Calculated properties

- (1 1 0)-oriented TiVGe2Si2 surface (space group F222, no. 22), 6.3 Å thick: PBE mean NN distance 2.453 Å, film thickness (nucleus to nucleus) 5.923 Å, min. internuclear distance 2.400 Å
- InAl5P6 (space group P1, no. 1), Ga at the Al position (site 1 of 5), sublattice concentration 1/10: PBE lattice parameter a 3.934 Å, lattice constant b 6.467 Å, unit-cell parameter c 10.42 Å, ⟨d⟩ from the doped site to its 4 NNs 2.395 Å, per-atom volume change ΔV/V0 0.029 %
- wurtzite MgSe (space group P63mc), (11-20) surface, 4.2 Å film: r2SCAN calculated direct band gap 3.864 eV [measured: bulk MgSe (zinc blende, F-43m): band gap = 4.05 eV (300 K)]
- NbSnSe4 (space group P-3m1, no. 164), neutral missing Se atom (next to 3 Sn), 24-atom cell, chemical potentials of the pure elements: PBE+D3(BJ) defect formation enthalpy ΔHf 1.32 eV
- AuAsTe2 (space group P3m1, no. 156): LDA (remark: doubtful: the gap is so narrow that the bands may be crossed or inverted) calculated direct band gap 0.164 eV
- Hf3ZrSn2O2 (space group C2, no. 5): SCAN (remark: doubtful: it includes the strain energy of another functional's geometry) excess enthalpy over a mechanical mixture of P321 Hf3Zr3O2 and P321 Hf3Sn3O2 -73.87 meV atom⁻¹
- HfSnS4 (space group Pc): PBE mean atomic volume 20.9 Å^3/atom
- Be4CuZn (space group F-43m, no. 216), Pt at the Cu position, 25% Pt substitution: PBE mean density of states in a window of roughly ±0.4 eV centred on EF 0.137 states/eV per atom
- HfWO4 (space group Cmmm, no. 65): PBE lowest zone-center optical phonon frequency (negative if imaginary) -127.3 cm^-1
- ZrTi4N5 (space group I4/m, no. 87): PBEsol mean atomic volume 9.9 Å^3/atom
- (11-20)-oriented BeZnO2 surface (space group P3m1, no. 156), 5.9 Å thick: optB86b-vdW ionization energy 6.33 eV
- Ge2STe (space group Cm), (010) surface, 6.0 Å film: PBEsol ionization energy 4.81 eV
- NiAs-type PtSb (space group P63/mmc), (11-20) surface, 6.3 Å film: PBE mean density of states in a window of roughly ±0.2 eV centred on EF 0.588 states/eV per atom
- BaHCl (space group P4/nmm), (100) surface, 6.5 Å film: PBE (remark: doubtful: it includes the strain energy of another functional's geometry) specific surface energy 0.44 J/m2
- M'-type YTaO4, Hf at the Y position, sublattice concentration 1/4: PBEsol lattice parameter a 5.056 Å, lattice constant b 5.349 Å, unit-cell parameter c 5.244 Å, ⟨d⟩ from the doped site to its 8 NNs 2.198 Å, per-atom volume change ΔV/V0 -3.076 %
- face-centered cubic Ir: LDA Poisson's ratio (Hill) 0.246, longitudinal sound velocity vl (polycrystalline) 5.478 km s⁻¹, transverse elastic wave velocity in the polycrystal 3.178 km s⁻¹, θD from elastic constants 437.1 K [measured: Poisson's ratio = 0.26, longitudinal speed of sound = 5380 m/s (fcc, 293 K), transverse speed of sound = 3.05 km/s (fcc), Debye temperature = 420 K (calorimetric, limit T to 0 K)]
- Hf2Te3Se, sheet: PBE (remark: doubtful: differences from other cells or methods may come from unequal k-meshes, smearings or other settings) average in-plane Young's modulus Y2D 49.08 N/m
- C54 TiGe2 (space group Fddd), (100) surface, 7.6 Å film: PBEsol (remark: doubtful: it includes the strain energy of another functional's geometry) specific surface energy 1.76 J/m2
- (1 0 0)-oriented GaAl2Sb3 surface (space group Imm2, no. 44), 8.7 Å thick: LAK (remark: doubtful: it includes the strain energy of another functional's geometry) specific surface energy 0.62 J/m2
- hexagonal WSi2 (space group P6222), (0001) surface, 11.1 Å film: LDA (remark: doubtful: it includes the strain energy of another functional's geometry) specific surface energy 2.35 J/m2
- zincblende SiSn, neutral missing Si atom, 32-atom simulation cell: PBE (remark: doubtful: the moment doesn't fit the electron count, so bands are partly filled on this k-mesh) net spin magnetization integrated over the cell 0.664 Bohr magnetons, maximum local spin moment 0.075 Bohr magnetons
- (11-20)-oriented CdZnSe2 surface (space group R3m, no. 160), 4.1 Å thick: WC E_vac − E_CBM 3.50 eV
- Hf2ZrTiN4 (space group P2/m, no. 10), O at the N position (next to 3 Hf, 2 Ti and 1 Zr), 25% O substitution: r2SCAN mean density of states in a window of roughly ±0.4 eV centred on EF 0.338 states/eV per atom
- MgCdSn2O6 (space group R3), Sb substituting for Cd, 1 in 4: PET-OMat-S+D3(BJ) (machine-learned potential) energy of substitution 1.09 eV
- Cd2HfTiO6 (space group R3, no. 146): LDA calculated band gap Eg 2.39 eV
- (1 0 0)-oriented La2Co2O3Se2 surface (space group I4/mmm, no. 139), 6.0 Å thick: LDA (remark: not the ground state; doubtful) electron work function 3.58 eV
- (0 0 1)-oriented B-phase VO2 surface, 6.2 Å thick: PET-OMat-S (machine-learned potential) specific surface energy 0.59 J/m2
- (1 0 0)-oriented TiPtSiGe surface (space group Pmn2_1, no. 31), 3.7 Å thick: PBE mean NN distance 2.429 Å, film thickness (nucleus to nucleus) 2.204 Å, min. internuclear distance 2.341 Å
- (10-10)-oriented TiNi2Al3 surface (space group P-3m1, no. 164), 9.7 Å thick: PBE mean density of states in a window of roughly ±0.2 eV centred on EF 0.731 states/eV per atom
- (11-20)-oriented TiMoN2 surface (space group P-6m2, no. 187), 7.0 Å thick: RPBE mean density of states in a window of roughly ±0.2 eV centred on EF 0.693 states/eV per atom
- Ti2CrMo3N6 (space group P-31m, no. 162): PBE (remark: doubtful) excess enthalpy over a mechanical mixture of P-3m1 CrMoN2 and P-3m1 TiMoN2 -28.16 meV atom⁻¹
- (11-20)-oriented BaCaGa4P4 surface (space group P-3m1, no. 164), 3.9 Å thick: PBE specific surface energy 0.49 J/m2